{"formula": "Co5PdNi4", "sg": "P3m1", "xc": "SevenNet-l3i5 (machine-learned potential)", "Voigt–Reuss–Hill shear modulus [GPa]": 76.14, "VRH Young's modulus [GPa]": 202.7, "C11 [GPa]": 323.4, "C12 [GPa]": 180.4, "C13 [GPa]": 105.2, "C33 [GPa]": 373.3}
{"formula": "ordered Mg0.25Cd0.5Zn0.25Te", "sg": "I-4", "xc": "DFT-PBEsol", "Voigt–Reuss–Hill shear modulus [GPa]": 15.32, "VRH Young's modulus [GPa]": 40.99, "C11 [GPa]": 54.54, "C12 [GPa]": 35.93}
{"formula": "BiSbSTe2", "sg": "R3m", "xc": "MACE-MPA-0+D3(BJ) (machine-learned potential)", "Voigt–Reuss–Hill shear modulus [GPa]": 17.27, "VRH Young's modulus [GPa]": 45.19, "C11 [GPa]": 72.90, "C12 [GPa]": 32.61, "C13 [GPa]": 29.79, "C33 [GPa]": 41.30}
{"formula": "Cu3TaSeS3", "sg": "R3m", "xc": "PET-OMat-S+D3(BJ) (machine-learned potential)", "Voigt–Reuss–Hill shear modulus [GPa]": 26.74, "VRH Young's modulus [GPa]": 67.08, "maximum zone-centre vibrational frequency of the computational cell [cm⁻¹]": 404.8, "Cu3TaS4–Cu3TaSe4 mixing energy (P-43m endmembers as reference) [meV/atom]": -3.447, "Poisson's ratio (Voigt–Reuss–Hill average)": 0.254, "isotropic aggregate V_P [km/s]": 3.792}
{"formula": "Pb4HfSnSb2O13", "sg": "Cm", "xc": "SevenNet-l3i5 (machine-learned potential)", "Voigt–Reuss–Hill shear modulus [GPa]": 66.45, "VRH Young's modulus [GPa]": 169.8, "maximum zone-centre vibrational frequency of the computational cell [cm⁻¹]": 754.5, "Pb4Hf2Sb2O13–Pb4Sn2Sb2O13 mixing energy (Imm2 endmembers as reference) [meV/atom]": 0.285, "Poisson's ratio (Voigt–Reuss–Hill average)": 0.278, "isotropic aggregate V_P [km/s]": 5.061}
{"formula": "Li3Ga2AlS5O", "sg": "Cm", "xc": "SevenNet-0 (machine-learned potential)", "Voigt–Reuss–Hill shear modulus [GPa]": 27.80, "VRH Young's modulus [GPa]": 71.30, "maximum zone-centre vibrational frequency of the computational cell [cm⁻¹]": 475.1, "Li3Ga2AlO6–Li3Ga2AlS6 mixing energy (C2/m endmembers as reference) [meV/atom]": 51.93, "Poisson's ratio (Voigt–Reuss–Hill average)": 0.282, "isotropic aggregate V_P [km/s]": 5.376}
{"formula": "Fe3Co4Ni5", "sg": "Pm", "xc": "EAM (force field)", "Voigt–Reuss–Hill shear modulus [GPa]": 61.99, "VRH Young's modulus [GPa]": 164.8, "Poisson's ratio (Voigt–Reuss–Hill average)": 0.329}
{"formula": "W2MoS6O3", "sg": "Cmmm", "xc": "PET-OMAD-S (machine-learned potential)", "Voigt–Reuss–Hill shear modulus [GPa]": 62.03, "VRH Young's modulus [GPa]": 154.2, "maximum zone-centre vibrational frequency of the computational cell [cm⁻¹]": 596.0, "Poisson's ratio (Voigt–Reuss–Hill average)": 0.243, "isotropic aggregate V_P [km/s]": 6.495, "S-wave velocity of the polycrystalline material [km/s]": 3.786}
{"formula": "scandia", "sg": "R-3c", "experiment": "Sc2O3 (Ia-3): shear modulus = 90.52 GPa (sonic resonance), Young's modulus = 229 GPa (powder, sonic resonance)", "xc": "r2SCAN+rVV10", "Voigt–Reuss–Hill shear modulus [GPa]": 89.68, "VRH Young's modulus [GPa]": 232.9, "C11 [GPa]": 338.4, "C12 [GPa]": 164.0, "C13 [GPa]": 122.2, "C33 [GPa]": 265.9}
{"formula": "Hf4Nb2CN5", "sg": "P-3m1", "xc": "MACE-MPA-0 (machine-learned potential)", "Voigt–Reuss–Hill shear modulus [GPa]": 165.1, "VRH Young's modulus [GPa]": 416.0, "C11 [GPa]": 535.6, "C12 [GPa]": 177.1, "C13 [GPa]": 159.6, "C33 [GPa]": 535.5}
{"formula": "TiTaC", "sg": "P3m1", "xc": "PET-OMat-S (machine-learned potential)", "remark": "doubtful: the cell is unstable against strain in DFT", "Voigt–Reuss–Hill shear modulus [GPa]": 83.24, "VRH Young's modulus [GPa]": 216.8, "C11 [GPa]": 375.2, "C12 [GPa]": 90.19, "C13 [GPa]": 87.06, "C33 [GPa]": 363.0}
{"formula": "ordered In0.5Al0.5As0.5Sb0.25P0.25", "sg": "Pm", "xc": "DFT-PBE", "Voigt–Reuss–Hill shear modulus [GPa]": 30.68, "VRH Young's modulus [GPa]": 77.72, "maximum zone-centre vibrational frequency of the computational cell [cm⁻¹]": 377.6, "InAlAsSb–InAlAsP mixing energy (Pmn21 endmembers as reference) [meV/atom]": 18.78, "Poisson's ratio (Voigt–Reuss–Hill average)": 0.267, "empirical Vickers hardness estimate [GPa]": 4.633}